formula  space group  case  method  volume [Å³ per atom]  measured
C3H6N8  P-1  under 2 GPa pressure  r²SCAN+D3(BJ)-ATM  7.8  C3H6N8 (P-1) at ambient pressure: volume = 8.57 Å³/atom (150 K, diffraction)
Y6ScInN8  C2/m  -  r2SCAN  14.0  -
Sn3Ge2SiN8  R3m  -0.5% uniaxial strain along [1-100]  PET-OMat-S (machine-learned potential)  11.5  -
RuRh  P-3m1  +3% strain applied along the [11-20] axis  PBEsol  13.6  -
TiVCo4  F-43m  -  MACE-MPA-0 (machine-learned potential)  12.2  -
TaMo4Se10  P1  -  GFN1-xTB (tight binding)  19.4  -
PaAsSe  P4/nmm  -  PBEsol  21.4  -
MnOBr  Pmmn  -  rVV10  18.1  -